How well do first-principles methods describe Nd4GaSbS9 (Aea2)?

Volume. Calculations give 23.8 Å³/atom with r2SCAN. Experiment gives 23.14 Å³/atom (293 K, diffraction).